First-principles data

Q: What does r2SCAN meta-GGA give for the O_{F} defect in KPF6 (R-3, No. 148) (16.7% O doping)?
A: The calculated maximum gap around the Fermi energy is 5.142 eV and the calculated occupied-unoccupied gap is 1.888 eV.

Q: What does r2SCANh+SOC give for the Hf_{Sn} defect in TiSnSe4 (P-3m1, No. 164) (1 of 8 replaced)?
A: The calculated maximum gap around the Fermi energy is 0.360 eV and the calculated occupied-unoccupied gap is 0.360 eV.

Task: estimate the HSE06 hybrid DFT result for the Va_{O}⁰ defect (4-fold site) in BaSrGa4O8 (P-31m, No. 162) (42-atom supercell).
Answer: calculated maximum gap around the Fermi energy 3.821 eV and calculated occupied-unoccupied gap 3.821 eV

Q: What does HSEsol give for the Va_{Cu}⁰ defect in a sheet of CuSO4 (24-atom supercell)?
A: The calculated maximum gap around the Fermi energy is 3.593 eV, the calculated occupied-unoccupied gap is 2.280 eV, the net μ_spin per cell is 1 μ_B and the largest on-site spin moment is 0.748 μ_B.

Task: estimate the HSE06 hybrid DFT result for the Sn_{Zr} defect (8-fold site) in Zr3GeO8 (I-42m, No. 121) (1 of 6 replaced).
Answer: calculated maximum gap around the Fermi energy 4.842 eV and calculated occupied-unoccupied gap 4.842 eV

Q: What does HSE06 hybrid DFT give for the Cd_{Ga} defect (site 5 of 6) in InGa6As6Sb (Cm, No. 8) (1 of 18 replaced)?
A: The calculated maximum gap around the Fermi energy is 0.422 eV and the calculated occupied-unoccupied gap is 0.000 eV.

Q: What does HSE06 hybrid DFT give for Te substituting for Si in Bi4Si3O12 (I-43d) (1 in 6)?
A: The calculated maximum gap around the Fermi energy is 3.761 eV and the calculated occupied-unoccupied gap is 3.761 eV.
In experiments on undoped Bi4Si3O12 (I-43d), the optical gap is 4.35 eV (single crystal, transmission cut-off wavelength).

Q: What does DD-RSH-CAM give for a neutral O vacancy (6-fold site) in Cd6SnO8 (Fm-3m) (30-atom cell)?
A: The calculated maximum gap around the Fermi energy is 0.780 eV and the calculated occupied-unoccupied gap is 0.780 eV.